r2SCAN predicts that CrFeRh4Ge2 (R-3m, no. 166) has a magnetic moment of 1.14 μB/atom.

LAK predicts that CoFe2O4 (Fd-3m) (+1.5% biaxial strain in the (001) plane) has a magnetic moment of 1.86 μB/atom. Experimentally, unstrained CoFe2O4 (cubic spinel, Fd-3m) has a saturation moment per atom of 0.5635 μB (5 K, magnetometry).

PW91 gives Sc2Fe3Ga (P63/mmc, no. 194) a magnetic moment of 0.72 μB/atom.

r2SCAN predicts that TlCr3F10 (Fm-3m, no. 225) has a magnetic moment of 0.64 μB/atom.

PBE gives a two-dimensional crystal of CoC2N2S2 (in-plane uniaxial ε = +6%, ⊥ shortest lattice translation) a magnetic moment of 0.14 μB/atom.

PBE+U predicts that K2CoFeF7 (Imma, no. 74) has a magnetic moment of 0.18 μB/atom.

r2SCAN+rVV10 gives Fe2CoPt (Immm, no. 71) a magnetic moment of 2.07 μB/atom.

vdW-DF-cx gives V3Se4 (C2/m, no. 12) (magnetic ordering: ferromagnetic) a magnetic moment of 0.28 μB/atom.

PBE gives RhCo (P3m1, no. 156) a magnetic moment of 0.92 μB/atom.

LDA gives Fe3CoMnNi (P4mm, no. 99) (keeping the Fe3CoPtNi lattice) a magnetic moment of 1.70 μB/atom.

r2SCAN gives Hg2VO4 (Fd-3m, no. 227) a magnetic moment of 0.00 μB/atom.

rev-vdW-DF2 predicts that InFeSeTe (P3m1, no. 156) has a magnetic moment of 0.53 μB/atom.

MS2 predicts that CuCoPtNi (Pmmm) has a magnetic moment of 0.76 μB/atom.

LAK predicts that CoRu (Cmme, no. 67) (keeping the CoFe lattice) has a magnetic moment of 1.60 μB/atom.

PBE+U gives Cu4MnF7 (F-43m, no. 216) a magnetic moment of 0.33 μB/atom.

PBE+U predicts that K3MgNi2F9 (P4/mmm, no. 123) has a magnetic moment of 0.00 μB/atom.